DFT results

Calculations on acetylacetone (enol) adsorbed on bare anatase TiO2(101) (molecular adsorption, coverage 0.86 nm⁻²) with ωB97M-V//r2SCAN+rVV10 yield an E$_{ad}$ (negative values indicate attraction to the surface) of -1.35 eV.
Calculations on an O atom (bonded to 2 Ga and 1 Zn; 2.75 Å from the defect) at an O vacancy holding two H (charge 0; as two H on metals; the missing O was bonded to 2 In and 2 Ga; nearest metals Ga at 1.8 Å, In at 2.1 Å, Ga at 2.4 Å, In at 2.5 Å and In at 3.6 Å) in amorphous InGaZnO4 (cooled at 270 K/ps) with r²SCAN (remark: such values missed their lab check; a learned potential made the glass) yield a ¹⁷O QCC (C_Q) of -4.24 MHz and an EFG asymmetry parameter η of 0.84.
Calculations on the Si self-interstitial in β-silicon nitride (total spin moment of 0 μB in the 0 charge state and 1 μB in the -1 charge state) with r²SCAN (remark: the spin is unsure; this method missed its lab check) yield an ε(0/-) − E$_v$ of 3.35 eV and an E$_c$ − ε(0/-) of 1.64 eV.
With B2GP-PLYP-D3(BJ)//ωB97X-D3(BJ), we obtain for the gas-phase dissociative ionization e⁻ + BH3(PMe3) → BH2(PMe3)⁺ + H + 2 e⁻ (remark: not checked against measurements) a thermodynamic threshold energy at 0 K of 9.58 eV.
With HSE06-D3(BJ)//r2SCAN+rVV10, we obtain for the etch step (*Ge)2(*SiH)GeH + I(g) → (*Ge)2(*SiH)Ge• + HI(g) (I• taking H) on Si$_{0.5}$Ge$_{0.5}$(100)-(2×1), with one H on each dimer atom (lateral cell area of 1.22 nm²) (remark: not checked against measurements; one random arrangement of the alloy; without the halogen atom's spin-orbit coupling) an overall reaction energy, separated reactants to separated products of -0.24 eV.
With rev-vdW-DF2, we obtain for a single titanium atom substituted into the copper lattice 1.8 Å beneath the (100) face (remark: this method missed its lab check on pure metals) an energy to replace one copper atom with titanium using the elemental solids as reservoirs of -0.02 eV and an E$_{seg}$ (vs. equivalent site 5.4 Å deep, negative when this site is preferred) of -0.09 eV.
With scalar-relativistic r2SCAN, we obtain for a neutral Mn atom interacting with a neutral As atom in vacuum (lowest state identified, spin-unrestricted SCF) (remark: spin-contaminated, so the true ground state's may differ) a twice the total spin projection (2S_z) at 1.1 Å of 0.00, a twice the total spin projection (2S_z) at 1.8 Å of 4, a twice the total spin projection (2S_z) at 2 Å of 4 and a twice the total spin projection (2S_z) at 2.2 Å of 4.
With r2SCAN+rVV10, we obtain for the reaction O-H* + HfCp(NMe2)3 → O-Hf(C5H5)(NMe2)2* + HNMe2 (HfCp(NMe2)3 = (cyclopentadienyl)tris(dimethylamido)hafnium) at a full inhibitor layer of bis(dimethylamino)dimethylsilane (bound by SiMe2(NMe2)2 + H* → SiC4H12N* + C2H7N; 2.1 per nm²), less one molecule per cell, on a-SiO$_2$ with a surface OH coverage of 4.1 per nm² (lateral cell area: 1.45 nm²) (remark: one patch of a glass that a learned potential made; the reference layer relaxed to a lower form; the slab has a lower form) a H–N distance of the forming or breaking bond in the activated complex of 1.31 Å, a Hf–O distance of the forming or breaking bond in the activated complex of 3.59 Å, an O–H distance of the forming or breaking bond in the activated complex of 1.19 Å and a Hf–N distance of the forming or breaking bond in the activated complex of 2.15 Å.
With r²SCAN, we obtain for potassium interstitial in amorphous ZrSiO$_4$ (+1 charge state, average over supercells) (remark: not checked against measurements; a learned potential made the glass) a barrier to diffuse 10 Å from its lowest-energy site of 3.04 eV.
Calculations on Rh(111) with adsorbed ZrCl$_4$ and no other surface species or termination layer (molecular adsorption, coverage 1.01 nm⁻²) with r2SCAN+rVV10 yield an adsorption-induced deformation energy of the surface of 0.31 eV, a deformation energy of the adsorbate of 2.93 eV, an interaction energy between the deformed adsorbate and the deformed surface of -6.12 eV, a nonlocal dispersion component of E$_{ads}$ of -0.86 eV, a ZPE change on adsorption of 0.01 eV and a maximum adsorbate vibrational wavenumber (harmonic approximation) of 289 1/cm.
With RPBE//rev-vdW-DF2, we obtain for the dissociation step C2(a) → 2 C(a) on NbSi$_2$(10-12) with an outermost Si layer (remark: the saddle has no imaginary mode on a rigid slab) an E$_{TS}$ − E$_{IS}$, with the adsorbed reactant as initial state of 1.49 eV.
Calculations on CuLaSn in P6$_3$/mmc with r²SCAN yield a lattice parameter along the a axis of 4.557 Å and a length of lattice vector c of 8.405 Å. Experimentally, it has a = 4.583, c = 8.173 Å (powder and single-crystal XRD).